## Ruddlesden–Popper Sr₂FeO₃F, point defect N_O (next to 1 Fe), 16.7% N doping
PBE results
remark: doubtful
density of states within about 0.4 eV of the Fermi energy: 0.295 states/eV per atom
electron spin polarization in an energy window around EF: -36.42 %

## orthorhombic SiO₂ [Pna2₁, #33], (010) surface, 10.7 Å thin film
PBE results
IP: 8.09 eV
measured: SiO2 (amorphous): ionisation energy 9.4 eV

## orthorhombic Cd₂ZnSeTe₂ [Imm2, #44]
PET-OMAD-S (machine-learned potential) results
highest Γ-point phonon frequency of the simulation cell: 184.4 1/cm

## orthorhombic ordered Ge₀.₅Si₀.₅O₂ [C222₁, #20], (110) surface, 15.2 Å thin film
vdW-DF-cx results
remark: doubtful: it includes the strain energy of another functional's geometry
specific surface energy: 0.99 J/m²

## beta-Ge3N4 [P63/m], (0001) surface, 6.2 Å film
HSE06 results
calculated VBM–CBM gap: 2.16 eV

## monoclinic CoPtNi₆Si₈ [Pm, #6]
GFN1-xTB (tight binding) results
remark: doubtful: it relaxed to a cell whose proportions differ from the given one's by over 8%
Voigt–Reuss–Hill shear modulus: 35.60 GPa
VRH-averaged elastic modulus E: 96.17 GPa
highest Γ-point phonon frequency of the simulation cell: 346.6 1/cm
Hill-averaged Poisson ratio: 0.351
polycrystalline longitudinal elastic wave velocity vl: 5.000 km/s
S-wave velocity of the polycrystalline material: 2.397 km/s

## tetragonal Ni₃Zn₂Ga [P4/mmm, #123]
PBE results
cell length a: 2.786 Å
lattice parameter c: 9.456 Å
mass density: 8.522 g cm⁻³
average nearest-neighbor distance: 2.508 Å
shortest interatomic distance: 2.496 Å

## orthorhombic Li₂SiO₃ [Cmc2₁, #36], point defect V_Si×, supercell size: 36 atoms
r2SCAN results
average outward displacement of the defect's nearest neighbors: -0.144 Å
maximum host-atom displacement: 0.772 Å

## rhombohedral PtAu [R3̄m, #166], (101̄0) surface, 4.1 Å thin film
EAM (force field) results
specific surface energy: 1.60 J/m²

## K2SiO3 [Cmcm]
r2SCAN results
volume: 14.0 Å³/atom
measured: K2SiO3 (P21/c): volume 16.80 Å³/atom (diffraction)

## trigonal MgZnAsCl [P3m1, #156], sheet, 1 monolayer
PBE+D3(BJ) results
energy of cleavage: 0.34 J/m²

## Ta3Mo3N4 [P4mm], (110) surface, 4.3 Å film
PBEsol results
specific surface energy: 2.19 J/m²